Simulation summary

Experiment gives unstrained Co2MnSi (Heusler, Fm-3m) an ordered moment of 3.57 μB (for Mn). Heusler Co2MnSi in Fm-3m (+4.5% shear strain between [110] and [001]) was studied in AM05, where its mean density of states in a window of roughly ±0.2 eV centred on EF equals 0.322 states/eV per atom, its avg. Fermi velocity vF equals 4.860 10⁵ m/s, its DOS spin polarization near EF equals 86.30 %, its largest single-site spin moment (m_max) equals 2.959 Bohr magnetons, its E_strain equals 11.50 meV per atom and its shear stress equals 7.512 GPa. Within MACE-MPA-0 (machine-learned potential), Nb3InN4 (niobium indium nitride) in No. 221 is found to have a polycrystalline longitudinal sound velocity of 6.753 km/s, a S-wave velocity of the polycrystalline material of 2.675 km/s and a θD from elastic constants of 399.3 K. Within PBEsol0, CuGaW2O8 (copper gallium tungsten oxide) in No. 3 is found to have a calculated lowest direct bandgap of 2.134 eV. CsYF4 (cesium yttrium fluoride) in No. 166 was studied in PBE (remark: doubtful), where its orientationally averaged effective hole mass (harmonic average) equals 4.145 m_0. Within BLYP, strontium zirconium trioxide (SrZrO3) in No. 221 (at a pressure of 5 GPa) (remark: without LO-TO splitting) is found to have an ω_max(Γ) of 565 cm-1. Within LDA, Al4TeSe2S in No. 156 is found to have a volume of 24.5 Å³ per atom. Co3Ni2Si10 (cobalt nickel silicide) in No. 166 (-1.5% isotropic strain within the (11-20) plane) was studied in PBEsol, where its mean density of states in a window of roughly ±0.4 eV centred on EF equals 0.203 states/eV per atom. Within rev-vdW-DF2, AlInNBr in No. 160 is found to have a crystallographic density Dx of 4.608 g/cm3, a mean distance to the closest neighbouring atom of 2.129 Å, a unit-cell parameter a of 3.561 Å, a cell length c of 23.20 Å and an avg. NN distance at the In site (3 neighbors) of 2.180 Å. Within SevenNet-l3i5 (machine-learned potential), BSbO4 in No. 141 (remark: without LO-TO splitting) is found to have an ω_max(Γ) of 915 cm-1. Within r2SCAN, ScGaO3 in R32 (on the lattice of ScAlO3) is found to have an electron effective mass of 0.60 m_0. calcium tellurate (CaTeO4) in No. 180 was studied in PBEsol, where its crystallographic density Dx equals 3.505 g/cm3, its mean distance to the closest neighbouring atom equals 1.921 Å, its unit-cell parameter a equals 7.312 Å, its cell length c equals 7.113 Å and its avg. NN distance at the Te site (4 neighbors) equals 1.836 Å. A sheet of Ge2Bi3SbTe8 (-3% biaxial strain in its plane) was studied in r2SCAN, where its calculated band gap equals 1.02 eV. Within r2SCAN, Ba3Sn2 intermetallic in No. 96 (-0.5% uniaxial deformation along [001]) is found to have a unit-cell parameter a of 6.675 Å, a cell length c of 17.97 Å, a crystallographic density Dx of 5.386 g/cm3, a mean distance to the closest neighbouring atom of 3.336 Å, a minimum distance from Ba to its nearest neighbors of 3.538 Å and a largest Ba–ligand distance in the first coordination shell of 4.656 Å. Mn2SbCl in No. 156 (using the Mn2AsCl cell parameters) was studied in PBEsol, where its mean density of states in a window of roughly ±0.2 eV centred on EF equals 1.202 states/eV per atom, its avg. Fermi velocity vF equals 1.240 10⁵ m/s, its DOS spin polarization near EF equals -49.59 % and its largest single-site spin moment (m_max) equals 3.708 Bohr magnetons. yttrium oxyselenide (Y2O2Se) in No. 164 (+1% uniaxial deformation along [0001]) was studied in LAK, where its volume equals 17.9 Å³ per atom. PtNiSi2 (platinum nickel silicide) in No. 26 (at a pressure of 15 GPa) was studied in PBEsol, where its unit-cell parameter a equals 3.370 Å, its cell parameter along the b axis equals 5.649 Å, its cell length c equals 5.236 Å, its crystallographic density Dx equals 10.33 g/cm3, its mean distance to the closest neighbouring atom equals 2.272 Å and its minimum distance from Si to its nearest neighbors equals 2.239 Å. Within MACE-MPA-0 (machine-learned potential), LaSc2S4Br in P4/mmm (+1.5% shear strain between [001] and [100]) is found to have an E_strain of 0.154 meV per atom and a shear stress of 0.110 GPa. SnGe3Te4 in No. 6 was studied in rev-vdW-DF2, where its crystallographic density Dx equals 6.048 g/cm3, its mean distance to the closest neighbouring atom equals 2.814 Å, its unit-cell parameter a equals 4.577 Å, its cell parameter along the b axis equals 4.266 Å, its cell length c equals 11.91 Å and its cell angle beta (conventional cell) equals 91.08 deg. Within PBE, Ba2SrZr3O9 (barium strontium zirconium oxide) in No. 123 is found to have a unit-cell parameter a of 4.209 Å, a cell length c of 12.63 Å, a crystallographic density Dx of 5.791 g/cm3 and a mean distance to the closest neighbouring atom of 2.271 Å. Within r2SCAN, Sr3ZrSn2O9 in P4/mmm is found to have a volume of 13.7 Å³ per atom. In experiments on Ag3Sn (Pmmn), the volume is 18.49 Å³/atom (diffraction). epsilon-Ag3Sn in Pmmn was studied in LDA, where its volume equals 17.5 Å³ per atom. In the lab, NbN (P-6m2) shows a volume of 10.44 Å³/atom (diffraction). WC-type niobium(III) nitride was studied in r2SCAN, where its volume equals 11.1 Å³ per atom. In the lab, BaAl2Si2O8 (P21/c) shows a volume of 14.35 Å³/atom (diffraction). barium aluminum silicate (BaAl2Si2O8) in No. 147 was studied in SevenNet-l3i5 (machine-learned potential), where its volume equals 15.1 Å³ per atom. MnFePt3Ni3 in P4mm was studied in PBEsol, where its crystallographic density Dx equals 14.26 g/cm3, its mean distance to the closest neighbouring atom equals 2.542 Å, its unit-cell parameter a equals 3.747 Å, its cell length c equals 7.235 Å and its avg. NN distance at the Fe site (12 neighbors) equals 2.645 Å.